Q: What does r2SCAN+U give for Ca2W2O7 [I41/a]?
A: The crystallographic density D_x is 6.67 g/cm^3 and the ΔE vs. competing phases is 99 meV atom⁻¹.

Task: estimate the r2SCAN result for the (01-1) surface of GaAl2V3O12 [P-1].
Answer: ionisation energy 7.21 eV

Task: estimate the r2SCAN result for the (210) cubic GaVTi2 surface [Fm-3m].
Answer: WF 3.85 eV

Task: estimate the r2SCAN result for trigonal Zn2Re6TaZr3 [P3m1].
Answer: G-modulus 95 GPa and Young's modulus E 252 GPa

Q: What does HSE06 give for monoclinic Sr2N3H [Cc]?
A: The E_f is -0.55 eV/atom.

Q: What does r2SCAN+rVV10 give for tetragonal Al2BeGe2As4 [I4_1/amd]?
A: The E_f is -0.27 eV/atom.

Q: What does r2SCAN give for NiAs-type MgTe [P6_3/mmc]?
A: The E_f is -1.00 eV/atom.
Experimentally, MgTe (P63mc) has a formation enthalpy of -208 kJ/mol (powder, tabulated experimental enthalpy).

Q: What does r2SCAN+rVV10 give for monoclinic PdNi2Fe2As4 [C2/m]?
A: The crystallographic density D_x is 7.77 g/cm^3, the ΔE vs. competing phases is 137 meV atom⁻¹, the atomization energy per atom is 4.17 eV/atom and the electronic density of states at the Fermi level N(E_F) is 0.45 per eV per atom.